{"compound": "ZrVF₆", "space_group": "I4/mmm", "method": "DFT-PBE", "maximum atom-resolved spin moment [μB]": 2.627}
{"compound": "HfTi₃O₈", "space_group": "Cm", "system": "at 10 GPa", "method": "MACE-MPA-0 (machine-learned potential)", "V/N [A^3/atom]": 12.1}
{"compound": "Mg2HgSeTe2", "space_group": "I-4m2", "method": "PET-OMAD-S (machine-learned potential)", "lowest ω_opt(Γ) (< 0 if imaginary) [cm-1]": 22.54}
{"compound": "Na₂SrSiS₄", "space_group": "P-42c", "experiment": "Na2SrSiS4 (trigonal): band gap 3.87 eV", "method": "WC", "calculated band gap Eg [eV]": 2.11}
{"compound": "body-centered cubic lithium", "experiment": "volume 21.61 Å³/atom (293 K, diffraction)", "method": "DFT-PBEsol", "V/N [A^3/atom]": 20.3}
{"compound": "Cr₃Fe₃Sn₂", "space_group": "Amm2", "method": "SevenNet-l3i5 (machine-learned potential)", "compression modulus [GPa]": 170}
{"compound": "Nb₃SeI₇", "space_group": "P6₃mc", "system": "at 2 GPa", "method": "B3LYP", "calculated band gap Eg [eV]": 1.70}
{"compound": "TiMoCo₄", "space_group": "F-43m", "method": "PET-OMat-S (machine-learned potential)", "V/N [A^3/atom]": 12.1}
{"compound": "TaMo", "space_group": "Pm-3m", "system": "+1.5% biaxial strain in the (111) plane", "method": "EAM (force field)", "strain energy per atom [meV per atom]": 8.608, "mean in-plane stress σ∥ (positive = tensile) [GPa]": 5.454}
{"compound": "K5LiSe3", "space_group": "P-62m", "system": "at 2 GPa", "method": "r2SCANh", "calculated smallest valence-to-conduction band gap at the same k-point [eV]": 2.473}
{"compound": "MoWO₆", "space_group": "P4/mmm", "method": "DFT-r2SCAN", "isotropic shear modulus μ (Hill approximation) [GPa]": 130.4, "Hill-averaged Young's modulus [GPa]": 331.9, "c11 [GPa]": 411.6, "c12 [GPa]": 267.4, "c13 [GPa]": 50.13}
{"compound": "α-copper indium diselenide", "system": "-1% uniaxial strain along [001]", "experiment": "unstrained CuInSe2 (I-42d): volume 24.24 Å³/atom (diffraction)", "method": "PET-OMAD-S (machine-learned potential)", "V/N [A^3/atom]": 24.1}
{"compound": "HfTi₄S₃Se₇", "space_group": "P3m1", "system": "+2.4% biaxial strain in the (0001) plane", "method": "DFT (LDA)", "V/N [A^3/atom]": 20.4}
{"compound": "InGaTe₂", "space_group": "P4/mmm", "method": "DFT-r2SCAN", "lowest ω_opt(Γ) (< 0 if imaginary) [cm-1]": 31.05}
{"compound": "HgZnSe2", "space_group": "P3m1", "method": "PBE+D3(BJ)", "V/N [A^3/atom]": 26.2}
{"compound": "TmFeAl", "space_group": "Amm2", "method": "DFT-PBE", "E_form [eV atom⁻¹]": -0.33}
{"compound": "Ca₂MgHgN₂I₂", "space_group": "Cmm2", "method": "GLLB-SC", "calculated band gap Eg [eV]": 2.51}
{"compound": "thallium gallium diselenide", "space_group": "I222", "system": "+3% uniaxial strain along [010], other dimensions held", "method": "DFT-PBE", "hole conductivity effective mass (directional harmonic mean) [m0]": 0.596, "strain energy per atom [meV per atom]": 2.465, "uniaxial stress σ (positive in tension) [GPa]": 0.994}
{"compound": "Mg3CdF8", "space_group": "Cmmm", "method": "PBE0@PBE", "calculated band gap Eg [eV]": 7.84}
{"compound": "InGa₂N₃", "space_group": "P6₃mc", "method": "SevenNet-l3i5+D3(BJ) (machine-learned potential)", "isotropic shear modulus μ (Hill approximation) [GPa]": 71.61, "Hill-averaged Young's modulus [GPa]": 186.2, "c11 [GPa]": 257.7, "c12 [GPa]": 117.3, "c13 [GPa]": 86.86, "c33 [GPa]": 301.8}
{"compound": "PdAu₄", "space_group": "C2/m", "system": "-1.5% biaxial strain in the (010) plane", "method": "MACE-MPA-0 (machine-learned potential)", "strain energy per atom [meV per atom]": 3.399, "mean in-plane stress σ∥ (positive = tensile) [GPa]": -2.013}
{"compound": "Ga₂Al₃BN₆", "space_group": "Cm", "method": "DFT-PBE", "hole conductivity effective mass (directional harmonic mean) [m0]": 0.693}
{"compound": "Hf2Ti2CN3", "space_group": "R-3m", "system": "on the lattice of Hf2Zr2CN3", "method": "optB88-vdW", "average DOS within approximately ±0.2 eV of the Fermi level [states/eV per atom]": 0.366}
{"compound": "InGa₃Al₂N₆", "space_group": "P-4m2", "system": "-2.25% biaxial strain in the (110) plane", "method": "r2SCAN+D3(BJ)-ATM", "lowest ω_opt(Γ) (< 0 if imaginary) [cm-1]": 94.35}
{"compound": "Cd₂SSe", "space_group": "P3m1", "system": "+1.5% uniaxial strain along [0001]", "method": "DFT (LDA)", "lowest ω_opt(Γ) (< 0 if imaginary) [cm-1]": 39.91}
{"compound": "SrNi2BiP", "space_group": "I4mm", "method": "DFT-PBEsol", "average DOS within approximately ±0.2 eV of the Fermi level [states/eV per atom]": 0.777}
{"compound": "TiPbCSn", "space_group": "P3m1", "system": "at 4 GPa", "method": "DFT-PBEsol", "remark": "doubtful", "spin polarisation near the Fermi level [%]": 2.82, "maximum atom-resolved spin moment [μB]": 0.544}
{"compound": "1T-titanium diselenide", "space_group": "P-3m1", "method": "optB88-vdW", "compression modulus [GPa]": 37}
{"compound": "InY2AlN4", "space_group": "P-4m2", "method": "PET-OMat-S (machine-learned potential)", "remark": "without LO-TO splitting", "ω_max(Γ) [cm-1]": 602}
{"compound": "CaMgAsBr", "space_group": "Pmm2", "method": "DFT-PBEsol", "remark": "doubtful: differences from other cells or methods may come from unequal k-meshes, smearings or other settings", "ε(0)": 9.4}
{"compound": "C16 Zr2Ni", "space_group": "I4/mcm", "system": "-1.5% uniaxial strain along [100]", "method": "PET-MAD-S 1.6 (machine-learned potential)", "strain energy per atom [meV per atom]": 0.354, "uniaxial stress σ (positive in tension) [GPa]": -0.509}
{"compound": "InGaSb2", "space_group": "P3m1", "method": "DFT-r2SCAN", "V/N [A^3/atom]": 32.0}